Computed values

Within PET-OMAD-S+D3(BJ) (machine-learned potential), AuIrS2 (space group R-3m) (-1% uniaxial strain along [0001]) is found to have a V/N of 18.2 A^3/atom.
ZnMoO4 (space group I41/a) (at 4 GPa) was studied in r²SCAN, where its V/N equals 10.7 A^3/atom. In the lab, ZnMoO4 (P-1) at ambient pressure shows a volume of 14.27 Å³/atom (diffraction).
Within TM, MgAl2O4 (magnesium aluminate) (space group Cmcm) (uniaxial strain ∥ [001]: +0.5%) is found to have a V/N of 8.6 A^3/atom. In experiments on unstrained MgAl2O4 (Fd-3m), the volume is 9.45 Å³/atom (diffraction).
Within GGA-PBEsol, CCoV2 (space group R3m) is found to have a V/N of 10.5 A^3/atom.
Within r²SCAN, Cu3Nb2Ni3Ru3Ta (space group P-1) is found to have a V/N of 13.2 A^3/atom.
BiSb3S4Te2 (space group Pm) was studied in r2SCAN+D3(BJ), where its V/N equals 27.9 A^3/atom.
Within TM, SrGa2Al4 (space group Cmmm) is found to have a V/N of 19.2 A^3/atom.
Within r²SCAN, Al4CuLa2Pd (space group Amm2) is found to have a V/N of 21.0 A^3/atom.
Sr2WCO6 (space group P-1) was studied in HSE, where its V/N equals 12.0 A^3/atom.
AlGa6O12Sc (space group R-3) was studied in GFN1-xTB (tight binding), where its V/N equals 10.6 A^3/atom.
Within GGA-PBEsol, Be5CdTe6 (space group P31m) is found to have a V/N of 23.7 A^3/atom.
CdPbSe2 (space group P4/mmm) was studied in r2SCAN+SOC, where its V/N equals 26.2 A^3/atom.